Computed values

crystal & space group & system & functional & remark & result & experimental value \\
\hline
Ag$_2$AuSnTe$_4$ & I$\bar{4}$2m & - & r²SCAN+rVV10 & - & ε$_2$ at 0.5 eV excluding the intraband (Drude) term 7.6; ε$_2$ at 0.75 eV excluding the intraband (Drude) term 11; ε$_2$ at 1 eV excluding the intraband (Drude) term 6.8; ε$_2$ at 1.25 eV excluding the intraband (Drude) term 8.1; ε$_2$ at 1.5 eV excluding the intraband (Drude) term 8.4; ε$_2$ at 2 eV excluding the intraband (Drude) term 5.0 & - \\
NpCCl & C2/m & - & r²SCAN+rVV10 & - & average QTAIM atomic volume of Np 19.6 Å³; average QTAIM atomic volume of C 12.1 Å³; average QTAIM atomic volume of Cl 29.8 Å³ & - \\
AlB & R3m & - & r2SCAN meta-GGA & - & g(E$_F$) 0.17 per eV per atom & - \\
Y$_4$NiAl & F$\bar{4}$3m & - & r2SCAN meta-GGA & - & C11 94.1 GPa; C12 44.7 GPa; C44 28.7 GPa & - \\
lanthanum(III) iodide (LaI$_3$) & Cmcm & - & HSE06 hybrid DFT & - & computed E$_g$ (direct) 2.89 eV; computed band gap with SOC 2.38 eV; computed smallest direct gap including spin–orbit coupling (SOC) 2.70 eV & band gap = 3.3 eV \\
CuRu$_3$O$_{12}$ & R3c & - & r²SCAN+U & - & formation energy from the elements -0.78 eV per atom & - \\
Ca$_5$Zn$_2$Bi & I4/mcm & - & r2SCAN meta-GGA & - & g(E$_F$) 0.69 per eV per atom & - \\
MnFe$_3$(PO$_4$)$_4$ & Pmn2$_1$ & - & r²SCAN+U & - & m$_e$* (DOS) 7.5 m_0; effective density of states at the conduction band edge at 300 K 5.1e+20 per cm³; E(next same-spin CB) − E(lowest CB) 0.00 eV; energy of the opposite-spin conduction band minimum above the CBM 0.69 eV; effective mass of a hole (m*$_h$) 6.2 m_0; hole density-of-states effective mass 3.3 m_0 & - \\
ZnGa$_2$GeN$_4$ & I$\bar{4}$2m & - & r2SCAN meta-GGA & - & electron band mass 0.19 m_0 & - \\
CuAuGa & Ama2 & - & r2SCAN meta-GGA & - & width of the hyperbolic region 0.00 eV; average interband contribution to Im(ε) in the 800–2500 nm range 36 & - \\
SrCa$_5$Au$_6$ & Cmmm & - & r2SCAN meta-GGA & - & width of the hyperbolic region 0.00 eV; average interband contribution to Im(ε) in the 800–2500 nm range 4.6 & - \\
PaOBr & C2/m & - & r²SCAN+rVV10 & - & electron effective mass along the a axis 1.7 m_0; electron effective mass along [010] 4.1 m_0 & - \\
Sc4RhGa2Al & R-3m & - & r2SCAN meta-GGA & metallic, and in good metals electrons carry most of the heat & K/G 2.38; compressional wave velocity 5.42 km/s; shear wave velocity 2.81 km/s; average acoustic velocity 3.15 km/s; Debye temperature θ$_D$ 355 K; amorphous limit of the lattice thermal conductivity 0.88 W m-1 K-1 & - \\
K$_3$Ni$_2$PaO$_6$ & C2/m & - & r²SCAN+U & - & absolute local spin moment on Ni including SOC 1.70 μ_B; net spin magnetisation including spin-orbit coupling 3.99 μB per formula unit & - \\
ScAg2 & Cmcm & - & r2SCAN meta-GGA & - & width of the hyperbolic region 0.00 eV; average interband contribution to Im(ε) in the 800–2500 nm range 28 & - \\
NiRuRh & Imm2 & Mössbauer signal from 99Ru nuclei & r2SCAN meta-GGA & - & Ru isomer shift relative to Ru metal -0.02 mm/s; electric quadrupole interaction parameter eQV_zz for ruthenium 0.14 mm/s; principal EFG component V$_{zz}$ at the Ru site 1.84 ×10²¹ V/m²; EFG asymmetry parameter η at the Ru site 0.98 & - \\
Zr2VMn3 & P63/mmc & - & r2SCAN meta-GGA & - & formation energy from the elements -0.16 eV per atom & - \\
La$_2$Au$_4$ZnBi & P$\bar{3}$m1 & - & r2SCAN meta-GGA & - & average interband contribution to Im(ε) in the 800–2500 nm range 38 & - \\
La$_2$NSe & R$\bar{3}$m & - & r2SCAN meta-GGA & - & ρλ product along the least favorable axis 32.1 ×10⁻¹⁶ Ω m² & - \\
ErAu$_2$In & Fm$\bar{3}$m & - & r2SCAN meta-GGA & - & Er 5d contribution to N(E$_F$) in states per eV per Er atom 0.66; Au 5d contribution to N(E$_F$) in states per eV per Au atom 0.086; In 5s contribution to N(E$_F$) in states per eV per In atom 0.038; In 5p contribution to N(E$_F$) in states per eV per In atom 0.45 & - \\
Mn$_3$RhAs$_4$ & P2/m & - & r2SCAN meta-GGA & - & mean atomic volume 17.3 A^3/atom & - \\
TbPtSn & Pnma & 119Sn Mössbauer spectrum & r2SCAN meta-GGA & - & Sn isomer shift δ (vs. CaSnO$_3$ or SnO$_2$) 1.60 mm/s; quadrupole splitting (QS) at the Sn site -0.82 mm/s; principal EFG component V$_{zz}$ at the Sn site 9.93 ×10²¹ V/m²; EFG asymmetry parameter η at the Sn site 0.07 & - \\
Hg4TeSe2S & I-42m & - & r²SCAN+rVV10 & - & Re(ε) at 633 nm 11; imaginary part of the dielectric function at 633 nm 6.5 & - \\
RbYbZrF7 & Cmcm & - & r2SCAN meta-GGA & - & effective electron mass in the c direction 5.6 m_0; electron effective mass along [010] 17 m_0; electron effective mass along the a axis 46 m_0 & - \\